Calculated properties

Q: What does PBE give for Al4NP3 [R3m, rhombohedral]?
A: The heat of formation is -0.58 eV per atom.

Q: What does PBE give for Sn3GeO8 [Pmmm]?
A: The cell volume per atom is 11.9 A^3/atom.

Task: estimate the LDA result for HfSTe [P3m1, trigonal] (+2% strain along the [11-20] axis, no transverse cell relaxation).
Answer: N(E) within ~0.2 eV of EF 0.204 states/eV per atom and average Fermi velocity 3.704 10⁵ m/s

Task: estimate the PBEsol result for Ru2FeSn [Fm-3m, cubic] (biaxial ε∥ = +2.4%, (001) plane).
Answer: total magnetic moment per atom 1.04 μB/atom
Measurements on unstrained Ru2FeSn (Heusler, Fm-3m) find a saturation moment per atom of 0.825 μB (77 K, in a field of 7 kOe).

Q: What does r2SCAN give for Ti6CN5 [C2/m, monoclinic] (biaxial ε∥ = -1%, (100) plane)?
A: The cell volume per atom is 9.5 A^3/atom.

Q: What does PBE0 give for Sc2GeSiO7 [Cm, monoclinic]?
A: The calculated minimum vertical band gap is 7.274 eV.

Q: What does r2SCAN give for NbTi2TaGe4 [Pmmm, orthorhombic] (pressurized to 16 GPa)?
A: The cell volume per atom is 14.9 A^3/atom.

Q: What does PBE0@PBE give for NaBiHf2O6 [P4/mmm, tetragonal]?
A: The calculated minimum vertical band gap is 4.830 eV.

Q: What does rev-vdW-DF2 give for shandite-type Ni3Sn2S2 [R-3m, rhombohedral] (pressurized to 10 GPa)?
A: The calculated Eg is 0.00 eV.
Measurements on Ni3Sn2S2 (R-3m) at ambient pressure find a band gap of 0 eV (metallic, no gap).

Q: What does HSE06@PBE give for type-VIII clathrate Si (ε_[001] = +2.4%, uniaxial)?
A: The calculated minimum vertical band gap is 1.852 eV.
As measured, unstrained Si (phase not stated) has a smallest direct gap of 3.4 eV (4.2 K, at Γ point).

Q: What does r2SCAN give for HfSn3O8 [I-42m]?
A: The a-axis lattice constant is 5.042 Å, the lattice constant c is 10.71 Å, the density is 8.080 g cm⁻³, the average nearest-neighbor distance is 2.016 Å, the shortest bond length from Sn to its first coordination sphere is 1.978 Å and the longest Sn–neighbour distance in the first coordination sphere is 2.037 Å.

Task: estimate the r2SCAN+D3(BJ) result for SnSTe [P3m1] (+3% uniaxial strain along [0001]).
Answer: cell volume per atom 27.9 A^3/atom

Q: What does PBEsol give for Ag2S [Cmcm, orthorhombic] (biaxial ε∥ = -1.2%, (100) plane)?
A: The strain energy is 0.492 meV per atom and the mean in-plane stress (negative in compression) is -0.306 GPa.

Q: What does PBE give for B1 BeO?
A: The relative energy E_rel (reference: P42/mnm structure) is 468.8 meV per atom.

Task: estimate the rVV10 result for WMoO6 [Pm, monoclinic] (ε_[010] = -2.4%, uniaxial).
Answer: lowest ω_opt(Γ) (< 0 if imaginary) 79.31 cm^-1

Task: estimate the rVV10 result for CSi2O6 [C2, monoclinic].
Answer: direction-averaged hole mass mh (harmonic mean) 2.942 mₑ